Calculated properties

When TaZrN [P4/nmm, tetragonal] is calculated with LDA, the DOS near E$_F$ (about ±0.2 eV) is 0.456 states/eV per atom. We ran HSE06 on ZnZrMg [P4/nmm, tetragonal] and found that its min. optical phonon freq. at Γ (imag. as negative) is 82.77 cm⁻¹. We ran mTASK on CsZnSb [F-43m] and found that its theoretical band-gap energy is 0.00 eV. We ran HISS on CuSrO$_6$I [P312, trigonal] and found that its Voigt–Reuss–Hill shear modulus is 53.96 GPa, its Young's modulus (Voigt–Reuss–Hill average) is 138.7 GPa, its elastic stiffness constant C$_{11}$ is 231.2 GPa, its elastic stiffness constant C$_{12}$ is 96.40 GPa, its elastic stiffness constant C$_{13}$ is 58.32 GPa and its elastic stiffness constant C$_{33}$ is 132.2 GPa. When In4Bi3N [P-43m] is calculated with PBEsol (remark: doubtful: the cell and its end members may not have kept one structure), the ΔE$_{mix}$ vs. F$\bar{4}$3m InN and F$\bar{4}$3m InBi is 191.2 meV atom⁻¹. When palladium diantimonide [Pnnm, orthorhombic] (-2.4% uniaxial strain along [010]) is calculated with r2SCAN, the min. optical phonon freq. at Γ (imag. as negative) is 74.45 cm⁻¹. When Ba$_4$N$_2$FBr [R$\bar{3}$m, rhombohedral] is calculated with HSE06, the Debye temperature from elastic constants is 221.0 K. We ran HSE06 on stannite CdCu$_2$SiTe$_4$ [I$\bar{4}$2m, tetragonal] (+1.5% biaxial strain in the (001) plane) (remark: without LO-TO splitting) and found that its maximum zone-center phonon frequency (no LO-TO splitting) is 361 cm⁻¹. We ran PBEsol on Al$_2$GaAsN$_2$ [P3m1, trigonal] and found that its volume per atom is 14.1 Å^3/atom. We ran PBEsol on cubic antiperovskite Sr$_3$SiO and found that its bulk modulus is 52 GPa. When Pb5S2Se3 [I4/mmm] (+1.5% biaxial strain in the (001) plane) is calculated with HSE06, the volume per atom is 29.0 Å^3/atom. We ran HSE06 on SnPd$_2$Y [Fm$\bar{3}$m, cubic] (at 10 GPa) and found that its min. optical phonon freq. at Γ (imag. as negative) is 81.30 cm⁻¹. When CdHg6Se5Te2 [R3m] (on the lattice of MgHg6Se5Te2) is calculated with r2SCAN, the nearest-neighbor distance averaged over all atoms is 2.697 angstrom and the average Cd-site bond length (4 nearest neighbors) is 2.746 angstrom. When ZnMg$_4$O$_5$ [Immm, orthorhombic] is calculated with PBEsol, the static k value is 12.2. We ran PET-MAD-S 1.6 (machine-learned potential) on Pb$_3$Sn$_2$Si$_3$ [Cmm2, orthorhombic] (-1% biaxial strain in the (001) plane) and found that its min. optical phonon freq. at Γ (imag. as negative) is 22.34 cm⁻¹. We ran rVV10 on Bi$_4$TeSe$_5$ [Cm, monoclinic] and found that its volume per atom is 31.0 Å^3/atom. We ran PBEsol+DMFT on A15 V3Pb [Pm-3n] and found that its theoretical band-gap energy is 0.00 eV. Experimentally, it has a band gap of 0 eV (A15, a metal, no gap). When HfSnO$_3$ [R3m, rhombohedral] is calculated with WC, the m$_e$* is 0.38 mₑ. When Mn$_3$V$_6$Ti$_2$Hf [Immm, orthorhombic] (-2.4% biaxial strain in the (001) plane) is calculated with r2SCAN, the volume per atom is 13.2 Å^3/atom. We ran r2SCAN on Li$_6$SrF$_8$ [R$\bar{3}$, rhombohedral] and found that its ΔE$_f$ is -3.30 eV per atom. When B1 zinc oxide (+1.5% uniaxial strain along [001], other dimensions held) is calculated with rSCAN, the theoretical smallest direct gap is 2.676 eV. In the lab, unstrained ZnO (P63mc) shows a band gap of 3.37 eV (powder, 10 K, photoluminescence). When Ag$_3$Pd$_5$ [Cmmm, orthorhombic] (+1.6% uniaxial strain along [010]) is calculated with EAM (force field) (remark: without LO-TO splitting), the maximum zone-center phonon frequency (no LO-TO splitting) is 202 cm⁻¹. When KRbCs$_2$ClF$_3$ [Pm, monoclinic] is calculated with r2SCAN, the highest Γ-point phonon frequency of the simulation cell is 212.2 cm⁻¹ and the ΔE$_{mix}$ vs. P2/m Cs$_2$RbKF$_4$ and P2/m Cs$_2$RbKCl$_4$ is 50.11 meV atom⁻¹. We ran PBEsol on CdK$_2$Rb$_2$Sb$_2$ [R$\bar{3}$m, rhombohedral] and found that its bulk modulus is 12 GPa.